Simulation summary

VSn₂S₆ (P3̄m1), +1.5% uniaxial strain along [0001] by r2SCAN+rVV10 → total magnetic moment per atom 0.11 Bohr magnetons per atom
Li₂MnGaF₇ (Imma) by PBE+U → total magnetic moment per atom 0.00 Bohr magnetons per atom
Fe₂AsCl, freestanding sheet, +1.6% uniaxial strain along a shortest lattice vector, other dimensions held by DFT (PBE) → total magnetic moment per atom 1.17 Bohr magnetons per atom
PbNdV2O5 (P4/mmm) by DFT (PBEsol) (remark: doubtful: the cells may be in different spin or electronic states, so their differences needn't come from the stated change) → total magnetic moment per atom 0.51 Bohr magnetons per atom
Pb2HfRuO6 (P4/mmm) by DFT (r2SCAN) → total magnetic moment per atom 0.20 Bohr magnetons per atom
Ba₂LuRuO₆ (Fm3̄m) by DFT (PBE) (remark: not the ground state) → total magnetic moment per atom 0.30 Bohr magnetons per atom
Gd₂WBC (P4₂/mnm) by PBE+U → total magnetic moment per atom 2.88 Bohr magnetons per atom
Ni (I4/mmm), at 8 GPa by DFT (LDA) (remark: doubtful) → total magnetic moment per atom 0.57 Bohr magnetons per atom; vs measured: Ni (Fm-3m) at ambient pressure: saturation moment per atom 0.606 μB (at absolute zero)
HgV₃O₇ (R3̄) by PBE+U → total magnetic moment per atom 0.00 Bohr magnetons per atom
FeCoPtNi (Pmmm), +0.8% biaxial strain in the (001) plane by DFT (PBE) → total magnetic moment per atom 1.40 Bohr magnetons per atom; vs measured: unstrained FeCoPtNi (alloy, Fm-3m): saturation moment per atom 1.452 μB (50 K, isothermal magnetization)
Fe₂Co₄InSi (R3̄m) by DFT (r2SCAN) → total magnetic moment per atom 1.37 Bohr magnetons per atom
Bi2NiAlO6 (P4/mmm) by DFT (PBE) → total magnetic moment per atom 0.02 Bohr magnetons per atom